Computed values

M06-SX predicts that epsilon-FeSi in P2₁3, no. 198 (+1.5% uniaxial deformation along [110]) (remark: doubtful: the k-points may have missed a band edge, or a crossing of bands) has a calculated direct gap Eg,dir of 2.130 eV. In the lab, unstrained FeSi (P213) shows a smallest direct gap of 0.08 eV (single crystal, 4.2 K, infrared reflectivity and THz spectroscopy).

DD-r²SCANH gives Sr2ScAgO6 in Fm-3m a calculated direct gap Eg,dir of 1.590 eV.

HSE06+D3 predicts that ordered Ga₀.₈₇₅Al₀.₁₂₅S in P3m1, no. 156 (+1% biaxial strain parallel to (0001)) has a calculated direct gap Eg,dir of 2.599 eV, a directionally averaged hole effective mass (harmonic mean) of 0.686 m_0, a ΔE vs. the undeformed cell of 1.750 meV atom⁻¹ and a mean in-plane stress (negative in compression) of 1.374 GPa.

r²SCAN+rVV10 predicts that ordered Cs₀.₂Na₀.₈Cl in Immm, no. 71 has a calculated direct gap Eg,dir of 5.222 eV.